Computed values

According to SevenNet-l3i5 (machine-learned potential), orthorhombic IrLi3O4 (Cmmm) (remark: not the ground state) has a volume per atom of 9 Å³ per atom.

According to r2SCAN, trigonal Cd3Zn3SeTe5 (P3m1) has a volume per atom of 31 Å³ per atom.

According to optB88-vdW, Nb3In (Pm-3n) (at 6 GPa) has a volume per atom of 18 Å³ per atom. Experiment gives Nb3In (Pm-3n) at ambient pressure a volume of 18.64 Å³/atom (diffraction).

At the r2SCAN level, Ti (P6/mmm) (-2.4% uniaxial strain along [1-100]) shows a volume per atom of 17 Å³ per atom. As measured, unstrained Ti (P63/mmc) has a volume of 17.64 Å³/atom (diffraction).

According to PET-OMAD-S (machine-learned potential), tetragonal Al2CuAgS4 (I-42m) has a volume per atom of 19 Å³ per atom.

At the r2SCAN0 level, rhombohedral RhInF6 (R-3) shows a volume per atom of 13 Å³ per atom.

According to PET-OMAD-S (machine-learned potential), rhombohedral scandium(III) sulfide (R-3c) has a volume per atom of 21 Å³ per atom.

According to PET-OMAD-S (machine-learned potential), B2 CuPd has a volume per atom of 13 Å³ per atom. In experiments on it, the volume is 13.34 Å³/atom (diffraction).

At the HSE06 level, hexagonal InNi6Sb (P-6m2) shows a volume per atom of 12 Å³ per atom.

According to PBE0, Cu2InGaSe4 (I-4) has a volume per atom of 23 Å³ per atom.

At the MS2 level, TiRuAl2 (F-43m) (at 12 GPa) shows a volume per atom of 13 Å³ per atom.

At the HSE06 level, tetragonal Zn2CuNb (P4/mmm) shows a volume per atom of 15 Å³ per atom.

According to HSE06, trigonal TiVSiC3 (P3m1) (under 3 GPa pressure) has a volume per atom of 11 Å³ per atom.

At the r2SCAN level, tetragonal GaNi3 (I4/mmm) shows a volume per atom of 11 Å³ per atom.

At the PET-OMat-S (machine-learned potential) level, monoclinic Zn4CuAg (C2/m) shows a volume per atom of 15 Å³ per atom.

At the PET-OMAD-S (machine-learned potential) level, monoclinic ZnMg3SeTe3 (Cm) (+0.75% isotropic strain within the (100) plane) shows a volume per atom of 30 Å³ per atom.

At the PBEsol level, monoclinic CaC2N2Se2 (C2/c) (ε_[010] = +3.6%, uniaxial) shows a volume per atom of 18 Å³ per atom.

According to r2SCAN+D3(BJ), monoclinic AsSCl (P21/m) has a volume per atom of 23 Å³ per atom.

According to r2SCAN+rVV10, trigonal BiMgRbCl6 (P312) has a volume per atom of 31 Å³ per atom.

At the HSE06 level, monoclinic SnAl2ZnN4 (Pm) shows a volume per atom of 12 Å³ per atom.

According to PBEsol, orthorhombic ZrMg2GeN4 (Pmn21) has a volume per atom of 13 Å³ per atom.

At the PBEsol level, tetragonal Cu2CaSiS4 (I-42m) shows a volume per atom of 19 Å³ per atom.

At the PET-OMat-S (machine-learned potential) level, trigonal Al2CuNi2 (P3m1) shows a volume per atom of 13 Å³ per atom.

At the r2SCAN+D3(BJ) level, 3R-Ta2CS2 (R-3m) shows a volume per atom of 16 Å³ per atom.